Calculations on Sc3W15In2 (space group P4/mmm) with GGA-PBE yield a ΔEf of -0.07 eV per atom. With HSEsol, we obtain for BaGa2SnS6 (space group P1) a ΔEf of -1.06 eV per atom. With r²SCAN, we obtain for Na2HgF6 (space group P-31m) a largest atomic magnetic moment of 0.60 Bohr magnetons, a magnetisation μ0M of 0.00 T and an energy of the lowest non-ferromagnetic order relative to the ferromagnetic state of -5 meV per magnetic atom. With r²SCAN, we obtain for MnRh2Zn (space group Fm-3m) a largest atomic magnetic moment of 3.74 Bohr magnetons, a magnetisation μ0M of 0.00 T, an abs((N_↑ − N_↓)/(N_↑ + N_↓)) at EF of 0.0 % and an energy of the lowest non-ferromagnetic order relative to the ferromagnetic state of -158 meV per magnetic atom. Calculations on molybdenum oxytrichloride (space group P-42_1m) with r2SCAN+U+rVV10 (remark: the magnetic order is undecided) yield a magnetic moment of 0.00 μ_B/atom. Calculations on NaAg(CO3)2 (space group I4/mmm) with HSE yield a calculated electronic band gap of 2.14 eV. Calculations on La4Te3I2 (space group P-3m1) with vdW-DF3-opt2 yield a crystal density of 6.13 g/cm3 and a N(EF) of 0.548 per eV per atom. With GGA-PBE, we obtain for Ba2Ca3AuBi3 (space group P6_3/mcm) a magnetic moment of 0.00 μ_B/atom. Calculations on Sc2O3 (space group R-3c) with HSE yield a ΔEf of -3.70 eV per atom. In experiments on Sc2O3 (Ia-3), the formation enthalpy is -455.4 kcal/mol (298 K). Calculations on Na(ClO4)He4 (space group P-42m) with PBE0 yield a calculated minimum direct band gap of 8.80 eV, a crystal density of 0.98 g/cm3 and a decomposition energy ΔEd (compound minus competing phases) of 87 meV per atom. Calculations on TaVBr6 (space group P-31m) with r2SCAN+rVV10 yield a ΔEf of -1.11 eV per atom. Calculations on LiAlSiO4 (space group C222_1) with HSE yield a calculated electronic band gap of 6.95 eV. Calculations on CuAuIBr (space group Cmme) with r2SCAN+D3 yield a volume of 26.7 Å³ per atom. Calculations on YBeSi (space group I-4m2) with r²SCAN yield a crystal density of 3.98 g/cm3, a decomposition energy ΔEd (compound minus competing phases) of 95 meV per atom, a cohesive energy of 4.81 eV per atom and a N(EF) of 0.40 per eV per atom. With r2SCAN+rVV10, we obtain for Sb2TeSe2 (space group R3m) a crystal density of 6.05 g/cm3, a decomposition energy ΔEd (compound minus competing phases) of 9 meV per atom and a cohesive energy of 2.93 eV per atom. Calculations on KPdVF6 (space group R3) with r2SCAN+U yield a volume of 15.1 Å³ per atom. Calculations on ruthenium ditelluride (space group P-3m1) with r2SCAN+rVV10 yield a volume of 23.9 Å³ per atom. Experimentally, RuTe2 (Pnnm) has a volume of 22.66 Å³/atom (diffraction). Calculations on Na2FeO3 (space group C2) with r²SCAN (remark: the magnetic order is undecided) yield a largest atomic magnetic moment of 3.82 Bohr magnetons, a magnetisation μ0M of 0.00 T and an energy of the lowest non-ferromagnetic order relative to the ferromagnetic state of -31 meV per magnetic atom. With r2SCAN+rVV10, we obtain for 2H-NbTe2 (space group P63/mmc) a crystal density of 7.02 g/cm3, a decomposition energy ΔEd (compound minus competing phases) of -48 meV per atom, a cohesive energy of 4.47 eV per atom and a N(EF) of 0.47 per eV per atom. In the lab, NbTe2 (C2/m) shows a density of 7.62 g/cm³. Calculations on ZrWO4F2 (space group P1) with r²SCAN yield a ΔEf of -3.09 eV per atom. Calculations on GeBr3 (space group C2/m) with HSE06+D3 yield a calculated minimum direct band gap of 3.83 eV, a crystal density of 3.79 g/cm3 and a decomposition energy ΔEd (compound minus competing phases) of 3 meV per atom. With HSE, we obtain for KLi2LaF6 (space group Fm-3m) a calculated electronic band gap of 8.27 eV. With r2SCAN+U, we obtain for MnHfF6 (space group Pmn2_1) a volume of 11.1 Å³ per atom. With r2SCAN+rVV10, we obtain for zirconium phosphite (space group P-3m1) a ΔEf of -2.33 eV per atom. With r2SCAN+U, we obtain for Ba2NiTaO6 (space group Fm-3m) a magnetic moment of 0.10 μ_B/atom. With r²SCAN, we obtain for Bi2ZnSe4 (space group Fd-3m) a magnetic moment of 0.00 μ_B/atom. With r²SCAN, we obtain for Th2Pt3Si5 (space group Ibam) a volume of 17.9 Å³ per atom. Calculations on shandite Rh3Sn2S2 (space group R-3m) with r²SCAN yield a magnetic moment of 0.08 μ_B/atom. With r²SCAN, we obtain for YScGe (space group P4/nmm) a largest atomic magnetic moment of 0.12 Bohr magnetons, a magnetisation μ0M of 0.06 T, an abs((N_↑ − N_↓)/(N_↑ + N_↓)) at EF of 33 % and an energy of the lowest non-ferromagnetic order relative to the ferromagnetic state of 5 meV per magnetic atom. With r²SCAN, we obtain for Hf6Co8Ir8Si7 (space group Fm-3m) a volume of 13.7 Å³ per atom. Calculations on orthorhombic perovskite NaOsO3 with r2SCAN+rVV10 yield a ΔEf of -1.47 eV per atom. With r²SCAN, we obtain for CsNaPbTe2 (space group I-4m2) a magnetic moment of 0.00 μ_B/atom.